Pb3S2Se (Immm), (001) surface, 12.7 Å film by HSE06 hybrid DFT => ionization energy 4.82 eV
In<sub>5</sub>P<sub>3</sub>Bi<sub>2</sub> (I-4m2), (100) slab, film thickness 8.8 Å by revPBE => ionization energy 4.07 eV
BP, film, in (110) orientation,, approximately 8 Å thick by revPBE => ionization energy 5.64 eV
alpha-SnSe, two-dimensional structure, 1L by rev-vdW-DF2 => ionization energy 4.48 eV; vs lab value: SnSe (orthorhombic (GeS-type, Pnma)): ionisation energy 4.92 eV ((100) face, XPS secondary cut-off)
MgSn3O4 (Pmm2), sheet, 2 layers by revTPSS (remark: doubtful) => ionization energy 4.90 eV
Hf3ZrSSe7 (Cm), sheet, 2 layers by HSE06@PBE => ionization energy 5.97 eV
Ga<sub>3</sub>PAs<sub>2</sub> (Imm2), (100) slab, film thickness 7.9 Å by GGA-PBE => ionization energy 5.01 eV
Al2CTe (R3m), (11-20) surface, 7.3 Å film by GGA-PBEsol => ionization energy 4.74 eV
tin germanide SnGe<sub>2</sub> (Imm2), (010) slab, slab thickness 12.8 Å, H-passivated by GGA-PBE => ionization energy 4.41 eV
Sb4SSeTe4 (Pm), sheet, 2 layers by PBE+D3(BJ) (remark: doubtful) => ionization energy 5.46 eV
orthorhombic SrSnO3 (Pnma), (100) surface, 8.7 Å film by GGA-PBE => ionization energy 5.98 eV; vs lab value: SrSnO3 (Pnma): ionisation energy 7.923 eV (film, 11 nm, in situ UPS)
La2ScAlO6 (R-3), (11-20) surface, 5.6 Å film by r2SCAN meta-GGA => ionization energy 6.08 eV
zinc-blende HfC, (110) slab, film thickness 3.6 Å by revTPSS => ionization energy 3.71 eV
Na<sub>4</sub>H<sub>3</sub>F (P4/mmm), (110) slab, film thickness 9.5 Å by GGA-PBE => ionization energy 4.34 eV
ordered Sn<sub>0.75</sub>Ge<sub>0.25</sub>S, two-dimensional structure by GGA-PBEsol (remark: doubtful) => ionization energy 4.70 eV
zinc cadmium oxide Zn<sub>2</sub>CdO<sub>3</sub> (Cmc2<sub>1</sub>), (100) slab, film thickness 15.4 Å by BLYP+D3(BJ) => ionization energy 5.86 eV
barium lanthanum gallium oxide BaLaGaO<sub>4</sub> (I4mm), (100) slab, film thickness 4.0 Å by PBE0@PBE => ionization energy 5.85 eV
beta-Si3N4 (P63/m), (0001) surface, 5.8 Å film by DFT-LDA => ionization energy 6.47 eV
InGaP2 (Pmn21), (100) surface, 6.0 Å film by GGA-PBEsol => ionization energy 5.54 eV
CuInSSe (R3m), (11-20) surface, 8.0 Å film by GGA-PBE => ionization energy 4.79 eV
theta-Al<sub>2</sub>O<sub>3</sub>, (100) slab, film thickness 5.8 Å by PBE0@PBE => ionization energy 8.76 eV
ordered Sn<sub>0.25</sub>Ge<sub>0.75</sub> (R3m), (11-20) slab, slab thickness 4.2 Å, H-passivated by GGA-PBE => ionization energy 4.97 eV
PtPdSe4 (P21/c), (001) surface, 8.9 Å film by HSE06@PBE => ionization energy 5.33 eV
SiO<sub>2</sub> (I4<sub>1</sub>/amd), (100) slab, film thickness 3.5 Å by HSE06@PBE => ionization energy 9.44 eV; vs lab value: SiO2 (amorphous): ionisation energy 9.4 eV